Computed values

| compound | space group | system | method | cell volume per atom [Å^3/atom] | lab value |
|---|---|---|---|---|---|
| NiB | Cmcm | +1.5% uniaxial strain along [001] | DFT-LDA | 7.7 | unstrained NiB (Cmcm): volume = 8.02 Å³/atom (diffraction) |
| Sn3CdO4 | R3m, #160 | at 1 GPa | rev-vdW-DF2 | 17.8 | - |